Simulation summary

Formula & Symmetry & Case & observed & Method & Remark & Result \\
\hline
cubic barium metastannate & - & - & band gap 3.1 eV (perovskite) & LDA (VWN) & - & theoretical largest energy gap near the Fermi level 0.686 eV; theoretical energy gap between occupied and unoccupied states 0.686 eV \\
Al$_6$C$_3$N$_2$ & R$\bar{3}$m, no. 166 & S substitutional on N, sublattice concentration 1/6 & - & SCAN & doubtful: the moment doesn't fit the electron count, so bands are partly filled on this k-mesh & theoretical largest energy gap near the Fermi level 0.220 eV; theoretical energy gap between occupied and unoccupied states 0.000 eV \\
NaLiTaNbO6 & R3 & K substituting for Na, 1 in 4 & - & HSE06@PBE & - & theoretical largest energy gap near the Fermi level 4.975 eV; theoretical energy gap between occupied and unoccupied states 4.975 eV \\
β-Li3PO4 & Pmn21 & - & Li3PO4 (Pnma): optical gap 8.16 eV (single crystal, 293 K, optical absorption edge at K = 100 cm-1) & HSE06 & - & theoretical largest energy gap near the Fermi level 7.976 eV; theoretical energy gap between occupied and unoccupied states 7.976 eV \\
Ga2AlAs3 & P3m1 & - & - & revPBE+D3(BJ) & - & theoretical largest energy gap near the Fermi level 0.735 eV; theoretical energy gap between occupied and unoccupied states 0.735 eV \\
LaYO3 & P3m1 & Ti substituting for Y, under -1.2% of biaxial strain in the (0001) plane, 25% Ti & - & HSE06 & - & theoretical largest energy gap near the Fermi level 3.248 eV; theoretical energy gap between occupied and unoccupied states 1.314 eV; net μ$_{spin}$ per cell 1 μB; max. atomic spin moment m$_s$ 0.544 μB \\
ordered Sn$_{0.5}$Ge$_{0.5}$Se$_{0.5}$Te$_{0.5}$ & R3m, no. 160 & neutral missing Sn atom, supercell size: 28 atoms & - & HSE06 & doubtful: the step to a band edge, which was taken from another method's bands, may not hold here & theoretical largest energy gap near the Fermi level 0.674 eV; theoretical energy gap between occupied and unoccupied states 0.488 eV \\
Ge$_5$Si$_9$ & R3m, no. 160 & - & - & HSE06@PBE & doubtful & theoretical largest energy gap near the Fermi level 0.981 eV; theoretical energy gap between occupied and unoccupied states 0.981 eV \\
GeSb$_2$S$_2$Te$_2$ & R3m, no. 160 & neutral missing Sb atom (next to 6 Te), supercell size: 28 atoms & - & HSEsol & doubtful: the moment doesn't fit the electron count, so bands are partly filled on this k-mesh & theoretical largest energy gap near the Fermi level 0.492 eV; theoretical energy gap between occupied and unoccupied states 0.000 eV; net μ$_{spin}$ per cell 1.25 μB; max. atomic spin moment m$_s$ 0.285 μB \\
Pb$_4$SnS$_2$Te$_3$ & C2/m, no. 12 & neutral S-on-Te antisite defect (site 1 of 2), supercell size: 30 atoms & - & HSE06@PBE & - & theoretical largest energy gap near the Fermi level 0.641 eV; theoretical energy gap between occupied and unoccupied states 0.641 eV \\
InGa3Se3S & P3m1 & As substituting for Se (site 1 of 3), 1 in 12 & - & LDA & doubtful: the moment doesn't fit the electron count, so bands are partly filled on this k-mesh & theoretical largest energy gap near the Fermi level 0.234 eV; theoretical energy gap between occupied and unoccupied states 0.000 eV \\
AgReO4 & I41/a & - & - & r2SCAN & - & theoretical largest energy gap near the Fermi level 2.220 eV; theoretical energy gap between occupied and unoccupied states 2.220 eV \\
ordered CaTe$_{0.75}$Se$_{0.25}$ & Pm$\bar{3}$m, no. 221 & Bi substitutional on Ca (next to 2 Se and 4 Te), dopant: Bi, 25% & - & HSE06 & - & theoretical largest energy gap near the Fermi level 0.543 eV; theoretical energy gap between occupied and unoccupied states 0.000 eV \\
ordered PbS$_{0.5}$Se$_{0.5}$ & R$\bar{3}$m, no. 166 & neutral Se-on-S antisite defect, supercell size: 28 atoms & undoped PbS0.5Se0.5 (alloy, Fm-3m): band gap 0.33 eV (300 K) & HSE03 & - & theoretical largest energy gap near the Fermi level 0.775 eV; theoretical energy gap between occupied and unoccupied states 0.775 eV \\
ordered MoS$_{1.5}$Se$_{0.5}$ & P3m1, no. 156 & P substitutional on S (site 3 of 3), sublattice concentration 1/12 & MoS1.5Se0.5 (alloy, P63/mmc): optical gap 1.79 eV (1 layer, photoluminescence) & GFN1-xTB (tight binding) & doubtful: it relaxed to a cell whose proportions differ from the given one's by over 8% & theoretical largest energy gap near the Fermi level 0.821 eV; theoretical energy gap between occupied and unoccupied states 0.000 eV \\
Sr₂LaRuO₆ & R3̄ & neutral vacancy on the Sr sublattice, 30-atom supercell & - & r2SCAN & not the ground state & theoretical largest energy gap near the Fermi level 0.590 eV; theoretical energy gap between occupied and unoccupied states 0.000 eV \\